| compound | symmetry | system | method | remark | result | experiment |
|---|---|---|---|---|---|---|
| fergusonite LaNbO4 | C2/c | - | PBE+D3 | of the electrons alone, at long wavelengths | refraction index 2.18; Δn 0.0972 | refractive index = 2.187 (fergusonite, single crystal, greatest principal value) |
| alpha-aluminium oxide | - | using the r²SCAN-relaxed structure | G0W0 from PBE | - | calculated direct band gap 9.19 eV | band gap = 9.6 eV (XPS valence edge plus core-level electron energy loss onset) |
| LuCoC2 | Amm2 | - | DFT-r2SCAN | - | cell volume per atom 11.3 Å³/atom | - |
| CsYCdSe3 | Cmcm | r2SCAN+rVV10 optimized structure | DD-r2SCANH with spin-orbit coupling | - | calculated direct band gap 3.72 eV | optical gap = 2.54 eV (for light along the 11.1 Å axis, at an unstated temperature, by optical absorption, on a single crystal) |
| In6S7 (hexaindium heptasulfide) | P2_1/m | - | r2SCAN+rVV10 | - | cell length a 9.108 Å; unit-cell edge length b 3.886 Å; c 17.190 Å; unit cell parameter beta 101.79 deg | a = 9.09, b = 3.887 Å (crystal structure determination, on the paper's own axes) |
| NaYbP2S6 | P-1 | - | vdW-DF3-opt2 | - | magnetic moment 0.09 Bohr magnetons per atom | - |
| Ag7AsS6 | P2_13 | - | B3LYP | - | cell length a 10.905 Å | a = 10.475 Å (diffraction) |
| alpha-silver gallium oxide | R-3m | - | r2SCANh | - | compression modulus 165 GPa | bulk modulus = 172 GPa (delafossite, powder, high-pressure X-ray diffraction) |
| zinc-blende GaN | F-43m | - | rVV10 | - | cell volume per atom 12.0 Å³/atom | GaN (P63mc): volume = 11.52 Å³/atom (diffraction) |
| CaNb2O6 | Pbcn | - | r2SCAN+D3 | - | E_form -3.14 eV atom⁻¹ | formation enthalpy = -3.0807 eV/atom (298 K) |
| CeVO4 | I41/amd | - | optB88-vdW | - | orientation-averaged shear modulus G 40.1 GPa; Young's modulus of a randomly oriented polycrystal 107 GPa; Poisson's ratio of a randomly oriented polycrystal 0.334; stiffness matrix element C11 198 GPa; stiffness matrix element C12 25.4 GPa; stiffness matrix element C13 67.4 GPa | - |
| olivine-type beryllium aluminum oxide | - | - | DFT-PBE | - | orientation-averaged shear modulus G 146 GPa; Young's modulus of a randomly oriented polycrystal 356 GPa; Poisson's ratio of a randomly oriented polycrystal 0.222; stiffness matrix element C11 399 GPa; stiffness matrix element C12 116 GPa; stiffness matrix element C13 98.1 GPa | shear modulus = 160 GPa (single crystal, aggregate average of measured single-crystal elastic constants), Young's modulus = 451 GPa (alexandrite), Poisson's ratio = 0.3 |
| cattierite (cobalt disulfide) | - | - | BEEF-vdW | - | E_form -0.30 eV atom⁻¹ | formation enthalpy = -153.2 kJ/mol (298 K) |
| Mo2S3 (dimolybdenum trisulfide) | P2_1/m | - | SCAN | - | Mo spin magnetic moment ms 0.09 μ_B | - |
| Cd12Ge17B8O58 | P-4 | - | r2SCANh | - | cell volume per atom 11.0 Å³/atom | volume = 11.02 Å³/atom (293 K, diffraction) |
| rhombohedral arsenic | - | - | HSE06+D3, Reuss's bound, as under hydrostatic pressure | - | compression modulus 57 GPa | bulk modulus = 41.2 GPa (single crystal, single-crystal X-ray diffraction in helium at room temperature) |
| K2AgIn3Se6 | C2/c | r2SCAN+rVV10 optimized structure | LC-ωPBE | - | calculated direct band gap 6.72 eV | - |
| stannite-type CZTSe | - | - | HSE06, corrected for spin-orbit coupling | - | calculated electronic band gap 0.61 eV | Cu2ZnSnSe4 (kesterite, I-4): band gap = 1.05 eV (direct, at zone centre, diffuse reflectance and transmission) |
| sulvanite Cu3VS4 | - | - | DFT (LDA) | without LO-TO splitting | maximum zone-center phonon frequency (no LO-TO splitting) 460 cm^-1 | - |
| olivine-type Mg2GeSe4 | - | - | AM05 | - | cell volume per atom 23.9 Å³/atom | - |
| KGaSnSe4 | I222 | - | revPBE | - | cell length a 6.595 Å; unit-cell edge length b 8.979 Å; c 8.902 Å | - |
| TaFe2 | P6_3/mmc | - | PBE+D3 | - | magnetic moment 0.15 Bohr magnetons per atom | - |
| LiBaB9O15 | R-3c | using the r²SCAN-relaxed structure | DD-r2SCANH with spin-orbit coupling | - | calculated direct band gap 9.90 eV | - |
| K2CuIn3Se6 | C2/c | - | MS2 | - | cell volume per atom 29.4 Å³/atom | volume = 28.88 Å³/atom (293 K, diffraction) |
| ZrCl4 | P2/c | - | vdW-DF2 | - | cell volume per atom 29.3 Å³/atom | volume = 27.82 Å³/atom (diffraction) |
| NaAlGe | P4/nmm | - | BLYP | - | longitudinal sound speed cl 4.23 km s⁻¹; transverse sound velocity vt 2.34 km s⁻¹; Debye temp. 272 K | - |
| orthorhombic terbium manganite | - | - | revTPSS | in its own antiferromagnetic order; 4f moments left out | magnetic moment 0.00 Bohr magnetons per atom | - |
| B2 TiNi | Pm-3m | - | r2SCANh | - | compression modulus 157 GPa | bulk modulus = 140 GPa (B2) |
| xenotime yttrium orthophosphate | I4_1/amd | - | revPBE | the highest of several in any direction | longitudinal optical phonon frequency at the Γ point 1120 cm^-1 | - |
| ThSi2-type uranium disilicide | - | - | vdW-DF-cx | - | cell volume per atom 17.7 Å³/atom | volume = 18.14 Å³/atom (diffraction) |
| Hf3Si2 | P4/mbm | - | AM05 | - | cell volume per atom 17.5 Å³/atom | - |
| AuCu3-type YbIn3 | - | - | PBE+D3 | - | cell length a 4.581 Å | a = 4.616 Å (ordered Cu3Au type) |